{"compound": "TiSbTe₂", "space_group": "P-3m1", "method": "r2SCAN+rVV10", "volume per atom [Å^3/atom]": 28.9}
{"compound": "lead selenide (PbSe)", "space_group": "I4₁/a", "method": "GGA-PBE", "volume per atom [Å^3/atom]": 31.8, "observed": "PbSe (Fm-3m): volume = 28.67 Å³/atom (298 K, diffraction)"}
{"compound": "intermetallic CaCdSn", "space_group": "P-62m", "method": "GGA-PBE", "volume per atom [Å^3/atom]": 27.1}
{"compound": "Hg2SiO4", "space_group": "P42/n", "method": "HSE06 hybrid DFT", "volume per atom [Å^3/atom]": 21.4}